Simulation summary

formula, symmetry, case, functional, remark, result, measured
CoCNO2H5Cl2, "C2/c, No. 15", "neutral v_Cl center, 48-atom supercell", rVV10, doubtful: the cell isn't fully relaxed, theoretical widest gap near the Fermi level 0.395 eV; theoretical gap between filled and empty levels 0.040 eV, -
magnesium nitride (Mg3N2), "Ia-3, No. 206", "Se_Mg center, 1 out of 24", RS-DDH, -, theoretical widest gap near the Fermi level 2.154 eV; theoretical gap between filled and empty levels 2.154 eV, "undoped Mg3N2 (anti-bixbyite, Ia-3): band gap 2.8 eV"
Pt3Na3K3SbTe5, "P1, No. 1", dopants far apart, HISS, -, theoretical widest gap near the Fermi level 0.798 eV; theoretical gap between filled and empty levels 0.798 eV; net spin moment of the cell 2 μB; largest spin moment on one atom 0.287 μB, -
Zr3S2Se4, "P3m1, No. 156", "Br_Se center (site 4 of 4), 1 out of 16", HSE06+D3(BJ), -, theoretical widest gap near the Fermi level 0.711 eV; theoretical gap between filled and empty levels 0.000 eV, -
Al5Sb3Se3, Pmm2, "Si substituting for Al (next to 3 Sb and 1 Se), 3.33% Si", HSE06, -, theoretical widest gap near the Fermi level 1.419 eV; theoretical gap between filled and empty levels 0.000 eV, -
shcherbinaite (V2O5), -, "Cu_V center, 1 out of 8", r2SCAN, doubtful, theoretical widest gap near the Fermi level 0.709 eV, "undoped V2O5 (orthorhombic alpha-V2O5, Pmmn): optical gap 2.47 eV (powder, UV-Vis absorption)"
cesium manganese chloride (Cs2MnCl6), "Fm-3m, No. 225", "neutral v_Cl center, 36-atom supercell", HSE06, -, theoretical widest gap near the Fermi level 1.687 eV; theoretical gap between filled and empty levels 1.687 eV; net spin moment of the cell 13 μB; largest spin moment on one atom 3.788 μB, -
HfO2, Pca21, "Si substituting for O (3-fold site), 1 in 16", HSE06, -, theoretical widest gap near the Fermi level 2.728 eV; theoretical gap between filled and empty levels 2.728 eV, "undoped HfO2 (monoclinic, P21/c): band gap 5.8 eV"
IrAsTe, "Pmn21, No. 31", -, M08-HX, -, theoretical widest gap near the Fermi level 2.794 eV; theoretical gap between filled and empty levels 2.794 eV, -
ordered PtS0.8Se1.2, "P-3m1, No. 164", -, HSE03, -, theoretical widest gap near the Fermi level 0.334 eV; theoretical gap between filled and empty levels 0.334 eV, -
ordered Sn0.125Si0.875C, "Fmm2, No. 42", "Ge_Si center (site 1 of 3), 1 out of 14", r2SCAN, -, theoretical widest gap near the Fermi level 1.610 eV; theoretical gap between filled and empty levels 1.610 eV, -
Mo2Sn2S5Se3, "Cm, No. 8", -, HSEsol, -, theoretical widest gap near the Fermi level 0.759 eV; theoretical gap between filled and empty levels 0.759 eV, -